DFT results

## w-AlN, 1.5 GPa
PBE results
m_e*: 0.30 m₀

## ZnSiN2 [R-3m], +1.6% isotropic strain within the (0001) plane
LDA results
remark: doubtful
m_e*: 0.43 m₀

## BGaP2 [R3m]
PW91 results
m_e*: 0.33 m₀

## ordered Ga0.5In0.5P [P3m1]
PBEsol results
m_e*: 0.09 m₀
measured: Ga0.5In0.5P (alloy, F-43m): electron mass 0.092 m_e (film, optically detected cyclotron resonance)

## AlBN2 [P3m1]
PBE results
m_e*: 0.50 m₀

## Ga2AlP2Sb [I-4m2]
PBEsol results
m_e*: 0.10 m₀

## InBr [Cmcm], on the lattice of InI
MS2 results
m_e*: 0.28 m₀

## zinc-blende GaSb [F-43m], at 4 GPa
RPBE+D3 results
remark: doubtful
m_e*: 0.13 m₀
measured: GaSb (zincblende, F-43m) at ambient pressure: electron mass 0.042 m_e (300 K)